First-principles data

r2SCAN gives TiP-type HfP (space group P63/mmc) a magnetic moment per atom of 0.00 μB/atom.
r2SCAN gives MnFeCo2 (space group Fm-3m, No. 225) a misfit strain for the best simple symmetry-preserving match to MgAl2O4(001) of 0.5 %.
r2SCAN predicts that NdMnSiF (space group P4/nmm, No. 129) has an E_form of -1.86 eV atom⁻¹.
r²SCAN+U+rVV10 predicts that MnCl (space group Cmcm, No. 63) has a volumetric mass density of 3.58 g/cm^3 and an E_compound − E_competing phases of 358 meV/atom.
r2SCAN gives Ba3Al2F12 (space group P-4m2, No. 115) a volumetric mass density of 4.34 g/cm^3 and a cohesion energy of 5.45 eV atom⁻¹.
PBE predicts that SrFe2As2 (space group I4/mmm, No. 139) has an E_form of -0.56 eV atom⁻¹.
r2SCAN gives KFeS2 (space group C2/c, No. 15) a magnetic moment per atom of 0.00 μB/atom.
r2SCAN predicts that KCaBi (space group P4/nmm, No. 129) has a computed band-gap energy of 1.40 eV.
r2SCAN gives Sr2TcO4 (space group I4/mmm) a magnetic moment per atom of 0.00 μB/atom.
r2SCAN predicts that K6BeMoO3F8 (space group P3m1, No. 156) has a volumetric mass density of 2.80 g/cm^3 and a cohesion energy of 4.49 eV atom⁻¹.
In experiments on MnO (Fm-3m), the formation enthalpy is -384.9 kJ/mol (298 K, nonstoichiometric compound). PBE+U predicts that rock-salt MnO has an E_form of -1.99 eV atom⁻¹.
r²SCAN+U predicts that CoFe3O6 (space group C2, No. 5) has a volume magnetization μ_0M of 0.00 T and a ferromagnetic stabilization energy relative to the lowest competing magnetic order of -257 meV per magnetic atom.
HSE06 gives BaLaMgO2(BO3) (space group P4bm, No. 100) a computed band-gap energy of 5.43 eV.
r2SCAN gives Mn6NiZnSn (space group Cm, No. 8) a largest local moment of 3.84 μ_B, a volume magnetization μ_0M of 0.05 T, a magnitude of the spin polarisation P at the Fermi energy of 2 % and a ferromagnetic stabilization energy relative to the lowest competing magnetic order of -127 meV per magnetic atom.
r2SCAN gives Lu2CBr (space group P63/mmc, No. 194) an E_form of -1.11 eV atom⁻¹.
r²SCAN+rVV10 predicts that ZrCuSiAs-type LaMnAsO has a volume of 18.9 A^3/atom.
r2SCAN gives Mn2AsP (space group P-6m2) an E_form of -0.48 eV atom⁻¹.
PBE force theorem, Monte Carlo predicts that Mn5Ir2PtTe2 (space group P4/nmm, No. 129) (transition: Néel) has an AFM transition temperature T_N from force-theorem J_ij of 592 K.
r2SCAN gives BeAl2O4 (space group Fd-3m, No. 227) (species: O2) an O2 release energy of 11.11 eV per molecule and a first-stage gravimetric O2 release capacity of 37.8 %.
As measured, CuFeO2 (delafossite, rhombohedral, R-3m) has a saturation moment per atom of 1.25 μB (powder, in a saturating field, 8 K, pulsed-field magnetization). r²SCAN+U predicts that 2H delafossite CuFeO2 has a magnetic moment per atom of 0.00 μB/atom.
In experiments on MnPd (CuAuI type, P4/mmm), the ordered moment is 4.4 μB (for Mn, 298 K, neutron diffraction). r2SCAN gives L10 MnPd (space group P4/mmm) a largest local moment of 4.12 μ_B, a volume magnetization μ_0M of 0.00 T, a magnitude of the spin polarisation P at the Fermi energy of 0.0 % and a ferromagnetic stabilization energy relative to the lowest competing magnetic order of -170 meV per magnetic atom.
r2SCAN predicts that Mn2NiTe (space group Cmme) has a volume of 20.4 A^3/atom.
r2SCAN predicts that CsCaBi (space group P4/nmm, No. 129) has a volume of 45.6 A^3/atom.
r2SCAN predicts that Mn6Co4Ga2Al3 (space group I4/mmm, No. 139) (remark: the magnetic order is undecided) has a largest local moment of 3.79 μ_B, a volume magnetization μ_0M of 0.25 T, a magnitude of the spin polarisation P at the Fermi energy of 2 % and a ferromagnetic stabilization energy relative to the lowest competing magnetic order of -138 meV per magnetic atom.
r2SCAN gives Ba2Fe2O5 (space group P4/mmm, No. 123) a magnetic moment per atom of 0.00 μB/atom.
r2SCAN predicts that Hf2OsIrP2 (space group P-62m, No. 189) (no spin) has an E_form of -1.04 eV atom⁻¹.
r2SCAN predicts that Mn2BiP (space group P63/mmc) has a volume of 19.2 A^3/atom.
r2SCAN gives HfOs (space group Pm-3m, No. 221) a volumetric mass density of 17.93 g/cm^3, an E_compound − E_competing phases of -236 meV/atom, a cohesion energy of 8.01 eV atom⁻¹ and a DOS at the Fermi level of 0.13 per eV per atom.
Measurements on HfRu (Pm-3m) find a formation enthalpy of -183.6 kJ/mol (calorimetry). r2SCAN predicts that CsCl-type HfRu has an E_form of -0.86 eV atom⁻¹.
r2SCAN predicts that CoMnSe2 (space group I-42d) has a computed minimum direct band gap of 1.06 eV.
r2SCAN gives LaMnSiF (space group R-3m, No. 166) a magnetic moment per atom of 0.00 μB/atom.
r²SCAN+U fit to orders, mean field gives cubic perovskite TlMnCl3 (space group Pm-3m, No. 221) (transition: Néel) a mean-field Néel temperature T_N from energy mapping of 152 K.